DFT results

Compound	Symmetry	Case	Method	Remark	Computed band gap [eV]	experimental value
β-CrK$_{2}$O$_{4}$	-	-	vdW-DF-cx	-	3.00	-
CsGeB$_{3}$O$_{7}$	Pna2$_{1}$	at the r2SCAN geometry	GLLB-SC	-	8.35	band gap = 5.76 eV
chalcopyrite AgFeSe2	I-42d	on the r2SCAN structure	G₀W₀@HSE06 with spin-orbit coupling	-	1.75	band gap = 0.23 eV (chalcopyrite)
MoBr$_{3}$	Pmmn	-	B3LYP	it relaxed far from the starting structure	3.25	-
Tl3VS4	I-43m	on the r2SCAN+rVV10 structure	PBEsol with ACBN0's U's	-	2.03	band gap = 1.76 eV (cubic, photoconductivity)
NiTa$_{2}$S$_{5}$	Cmcm	-	B3LYP	it relaxed far from the starting structure	1.25	optical gap = 0.27 eV (for direct transitions, at an unstated temperature, by infrared spectroscopy, on a single crystal)
In$_{2}$MgS$_{4}$	Imma	-	PBE0	-	2.68	-
HgBaSe$_{2}$	Pmc2$_{1}$	structure from r2SCAN with the rVV10 vdW correction	HISS	-	1.83	band gap = 1.56 eV (optical diffuse reflectance spectroscopy)
ZnMn$_{2}$As$_{2}$	P-3m1	-	r²SCAN+rVV10	-	0.57	-
NaInTe2	I4/mcm	-	r²SCAN0	-	2.31	-
Sn$_{3}$HgCs$_{2}$Se$_{8}$	P2$_{1}$2$_{1}$2$_{1}$	-	DFT (r2SCAN)	-	1.56	band gap = 1.96 eV (orthorhombic)
Ga$_{3}$Fe	P4$_{2}$/mnm	at the r2SCAN geometry	PBEsol with ACBN0's U's	with no U on a p shell	0.55	-
delafossite LaCuO2	R-3m	-	r²SCAN0	-	4.71	-
PbCl2-type BaBr$_{2}$	-	structure from r2SCAN with the rVV10 vdW correction	HSE06 with spin-orbit coupling	-	5.16	-
LiZnPO4	Cc	-	B3LYP	-	6.42	-
InSb$_{2}$S$_{4}$Cl	C2/m	-	optB86b-vdW	-	1.46	band gap = 1.8 eV (UV-vis diffuse reflectance)
Ba2BiInS5	Cmc21	-	HSE06, corrected for spin-orbit coupling	-	2.08	optical gap = 1.55 eV (powder, 298 K, diffuse reflectance)
elpasolite InAgCs$_{2}$Cl$_{6}$	-	structure from r2SCAN with the rVV10 vdW correction	an optimally tuned hybrid with spin-orbit coupling	-	3.97	-
SrHI$_{3}$O$_{9}$	P2$_{1}$/c	-	vdW-DF-cx	-	3.02	-
chalcopyrite AlCuSe$_{2}$	I-42d	-	r²SCAN0	-	3.36	band gap = 2.67 eV (chalcopyrite, 298 K)
LuLa$_{3}$Se$_{6}$	Pnnm	structure from r2SCAN with the rVV10 vdW correction	r²SCANh	-	1.17	band gap = 1.26 eV (powder, diffuse reflectance)
CsCl-type CsBr	Pm-3m	structure from r2SCAN with the rVV10 vdW correction	G₀W₀@r²SCAN, plus r²SCAN's shift by spin-orbit coupling	-	7.21	band gap = 7.3 eV (CsCl type, mostly low-temperature values)
Cs$_{3}$As	P6$_{3}$cm	structure from r2SCAN with the rVV10 vdW correction	B3LYP	-	1.03	-
CrCl$_{2}$	Pnnm	-	B3LYP	-	4.19	-
delafossite AgInO2	R-3m	on the r2SCAN structure	CAM-B3LYP	-	4.66	band gap = 2.0 eV
vacancy-ordered double perovskite SnCs$_{2}$Br$_{6}$	Fm-3m	-	B3LYP	-	2.86	-
wurtzite CuH	-	-	B3LYP	-	1.90	-
spinel ZnCr2S4	Fd-3m	-	rev-vdW-DF2	-	0.71	-
SbTeI	C2/m	structure from r2SCAN with the rVV10 vdW correction	PBEsol with ACBN0's U's	-	0.76	SbTeI (phase not stated): optical gap = 1.25 eV (along c, light polarised E parallel to c)
SrB$_{6}$	Pm-3m	-	RPBE	-	0.00	band gap = 1.0 eV (cubic hexaboride (CaB6 type), 20 K, ARPES)
B1 RbH	-	-	r²SCANh	-	3.92	band gap = 4.91 eV (powder, optical transmission)
beta-Ge$_{3}$N$_{4}$	-	-	vdW-DF3-opt2	-	1.96	-